First-principles data

Pb3 Se2 Sn1 Te2 (No. 12), (1 0 0) slab, film 7.2 angstroms in thickness / GGA-PBEsol / E_vac − E_CBM 3.94 eV
Al1 Ga2 In1 P4 (No. 121), neutral Li_i center, 32-atom simulation cell, with respect to the elemental phases / GGA-PBEsol / E_form 0.33 eV
Bi1 Ta1 Te4 (No. 31), (1 0 0) slab, film 3.9 angstroms in thickness / GGA-PBE / valence band maximum below the vacuum level 5.44 eV
cubic BaSnO3 (Pm-3m) / GGA-PBEsol / VRH shear modulus G 96.71 GPa / isotropic Young's modulus in the Voigt–Reuss–Hill (VRH) scheme 238.8 GPa / single-crystal elastic constant C11 283.9 GPa / single-crystal elastic constant C12 83.06 GPa / single-crystal elastic constant C44 94.32 GPa / Poisson's ratio (Voigt–Reuss–Hill average) 0.235; vs experiment: shear modulus = 99.9 GPa (ceramic, 298 K, 95% dense), Young's modulus = 244 GPa (cubic, ceramic), Poisson's ratio = 0.221 (polycrystal, 95% dense, ultrasonic pulse-echo)
C2 Si1 W1 (No. 160) / GGA-PBEsol / lowest optical-branch frequency at the BZ center (negative for an imaginary mode) 133.2 1/cm
C1 Ge1 Si2 (No. 122), (1 1 0) slab, film 7.0 angstroms in thickness / GGA-PBEsol / work function 4.64 eV
C1 Si3 (No. 6), As_Si center (site 9 of 9), 1 out of 18 / GGA-PBEsol / length of lattice vector a 6.143 angstrom / cell length b 3.453 angstrom / unit-cell edge length c 8.564 angstrom / mean dopant-site bond length (CN = 3) 2.220 angstrom / relative change in volume per atom 3.186 %
Ga2PAs (Pmn21), (100) surface, 3.9 Å film / r²SCAN / valence band maximum below the vacuum level 5.67 eV